First-principles data

Formula & Space group & Case & experimental value & Functional & Result \\
\hline
Cu$_{3}$O$_{4}$ & P2$_{1}$/c & double counting: following, bands: pbesol, kelvin: 600 & - & PBEsol+DMFT at 600 K, paramagnetic & DMFT bandgap E$_{g}$ in the PM phase 0.0 eV; DFT+DMFT mass enhancement factor 1.55; DMFT-calculated electronic heat capacity coefficient per f.u. 12.9 mJ/(mol K²); largest PM-state long-lived site magnetic moment along one axis calculated with DMFT 0.21 μ_B; maximum instantaneous local moment along a single axis (DMFT) 0.86 μ_B \\
MgZnBi & P-3m1 & (10-13)-oriented surface & - & r2SCAN+rVV10 & workfunction 4.20 eV \\
CuMnVSe$_{4}$ & P4$_{1}$22 & - & - & r2SCAN+rVV10 & maximum magnetic moment on an individual atom 3.53 μ_B; magnetization 0.42 T; abs(P(E$_{F}$)) 95 %; min(E$_{non}$-FM) − E$_{FM}$ 35 meV per magnetic atom \\
NiAs-type magnesium telluride & - & compare: structure & MgTe (F-43m): band gap = 3.67 eV (2 K) & LDA & calculated LDA band gap 0.76 eV \\